Mo3IrRhAl3 [No. 156] | PET-OMAD-S (machine-learned potential) | shear modulus (Hill average): 76.70 GPa | Young's modulus (Hill average): 204.1 GPa | elastic constant C11: 319.2 GPa | elastic constant C12: 152.8 GPa | elastic constant C13: 128.4 GPa | elastic constant C33: 344.3 GPa
Ga2AlSb2As [No. 44] | evGW0@r²SCAN | computed band gap: 1.44 eV
Ta5MoN6 [No. 189] | PET-OMat-S (machine-learned potential) | formation energy: -1.08 eV/atom
InGa5P6 [No. 146] | HSE | formation energy: -0.47 eV/atom
CaGe [No. 63], +3% biaxial strain in the (001) plane, other dimensions held | r²SCAN (remark: doubtful) | mean Fermi velocity: 3.916 10⁵ m/s
BeGeSb2 [No. 122] | PET-OMAD-S (machine-learned potential) | formation energy: 0.06 eV/atom
Hf3P4 [R-3m] | GGA-PBEsol | volume: 17.2 Å³/atom
CdThF6 [No. 225] | GGA-PBEsol | elastic constant C44: 6.63 GPa | Poisson's ratio (Hill average): 0.362
Heusler TiNi2In | r²SCAN+rVV10 | formation energy: -0.39 eV/atom; vs experiment: formation enthalpy = -114 kJ/mol, or -0.295 eV per atom (by high-temperature direct reaction calorimetry)
LaAgPt2Zn2 [No. 66] | vdW-DF3-opt1 | density of states within about 0.4 eV of the Fermi level: 0.439 states/eV per atom
Bi2TlO4F [No. 12] | r²SCAN | lattice constant a: 10.82 Å | lattice constant b: 3.492 Å | lattice constant c: 6.796 Å | density: 9.982 g/cm³ | mean distance to the nearest neighbour: 2.309 Å | β of the conventional cell: 113.9 °
Pt5Sn2 [P4/mmm] | MACE-MPA-0 (machine-learned potential) | formation energy: -0.35 eV/atom